2% tensile-strained CN/Si₃Ge₁Si₁/CN with a 2D electron concentration of 20×10¹² cm⁻² | VASP (PBE, rigid bands) | band gap change due to the Stark effect: -135 meV | capacitive equivalent oxide thickness (CET): 1.88 nm
MgPd₂Tl₂Pb (#160) | DFT-r2SCAN | heat of formation: -0.25 eV/atom
Sr₃Sn₄Se₇ (#14) | DFT-HSE06 | calculated energy gap: 1.29 eV
La₃Mg₃Ni₂Au(12-31) surface (#174), no spin | DFT-r2SCAN | surface formation energy: 0.98 J m⁻²
MgPdF₆ (#148) | DD-r2SCANH with spin-orbit coupling | calculated energy gap: 6.63 eV
homoepitaxial Pd(100) film grown at 380 K and 0.2 ML/s | DFT-PBE | surface diffusion barrier on terraces: 0.730 eV | downward interlayer diffusion barrier: 0.856 eV
K₃VO₄ (#62) | the Bethe-Salpeter equation (on r2SCAN's bands) | Bethe-Salpeter binding energy Eb of the first singlet exciton: 2.943 eV | energy spacing from the lowest singlet exciton (S1) to the first nondark one: 327 meV | E(S1) − E(T1): 344.9 meV
Ba₃Sc₂O₅S (#123) | DFT-r2SCAN | self-trapping energy of the hole polaron: 0.20 eV | self-trapped hole level depth: 0.77 eV
AcNi2Al3 (Cmcm) | DFT-PBE | magnetic moment per atom: 0.00 μB per atom
Cs₅GdO₄ (#61) | DFT-r2SCAN | heat of formation: -1.75 eV/atom
Cs₂SnO₃ (#63) | vdW-DF-cx | heat of formation: -1.72 eV/atom
SiTe (R-3m) | r2SCAN+D4 | mean atomic volume: 26.0 Å³/atom
Ga₁₈In₁₈N₃₆ layer (400 nm, 1×10^17 cm^-3 doping) with Ba–O defect pairs | VASP (PBE+U) | defect level above the VBM: 0.6068 eV | open-circuit potential: 1.14 V | base-10 logarithm of the dark current density: -17.1 A/cm²
BaCuSb(001) surface (#129) | DFT-r2SCAN | E_vac − EF: 1.97 eV
PbSb2O6-type SrSb₂O₆ (#162) | DFT-r2SCAN | mean atomic volume: 14.5 Å³/atom [experiment: volume 14.35 Å³/atom (294 K, diffraction)]
UOs2Si2 (I4/mmm), (001) surface | DFT-r2SCAN | surface formation energy: 1.86 J m⁻²
Si dimer terminated by H on the left atom and F on the right | VASP (PBE, half hole) | Si 2p CLS (right atom): 1.08 eV
Os3IrB4 (Fmm2) | DFT-PBEsol | calculated density: 16.27 g/cc | density of states at the Fermi level: 0.26 per eV per atom
Cu grown on −2%-strained Pd(100) at 300 K and a deposition rate of 0.02 ML/s | PBE barriers and bonds in kinetic Monte Carlo | log10 of the number of islands per cm²: 13.09 | proportion of seed left uncovered after 1 monolayers: 1.01 %
LaAgSi (P63/mmc), (10-12) surface | RPBE | dissociative adsorption barrier of gas-phase NH₃ (RPBE): 0.30 eV | activation barrier Ea for NH₃(ads) dissociation calculated with the RPBE functional: 0.93 eV | transition-state energy ETS for dissociative adsorption of NH₃ with the RPBE functional: 0.30 eV | RPBE molecular adsorption energy of NH₃: -0.63 eV | final-state energy EFS for NH₃ dissociation (adjacent fragments, RPBE): -0.57 eV
CaMgNi(11-20) surface (#189), another cut, no spin | DFT-r2SCAN | surface formation energy: 0.93 J m⁻²
V₂Mo₂O₁₁ (#44) | DFT-HSE06 | calculated energy gap: 2.78 eV
LiAgO₂(110) surface (#67) | r2SCAN+rVV10 | surface formation energy: 0.58 J m⁻²
AuCu3-type YIn3 (Pm-3m) | r2SCAN+rVV10 | mean atomic volume: 24.1 Å³/atom [experiment: volume 24.33 Å³/atom (diffraction)]